First-principles data

- monoclinic Cl4CrNa2 [P21/c]: r2SCAN+U+rVV10 computed least direct gap 1.73 eV
- CaBe2N2 [P-3m1], compare: structure: DFT-PBEsol volume in PBEsol 8.99 Å³ per atom, formation energy in PBEsol -1.130 eV per atom; vs measured: CaBe2N2 (I4/mcm): volume = 10.64 Å³/atom (diffraction)
- orthorhombic H3MnNb [Cmcm]: DFT-r2SCAN largest atomic moment 1.89 μB, magnetisation 0.00 T, size of the spin polarisation at Fermi level 0.0 %, lead of parallel spins over the best other order -69.6 meV per magnetic atom
- orthorhombic K2P2Zr [Ibam]: DFT-PBE computed band gap 0.84 eV
- monoclinic Bi6O11 [C2], NM calculation: DFT-r2SCAN density 8.93 g/cm³, cohesive energy 3.73 eV/atom
- CrPuS3 [Pnma]: DFT-r2SCAN computed least direct gap 0.20 eV
- cubic Mo3N3Ti [Pm-3m]: DFT-r2SCAN formation energy -0.80 eV per atom
- La3C14 [C2/m]: DFT-r2SCAN formation energy -0.19 eV per atom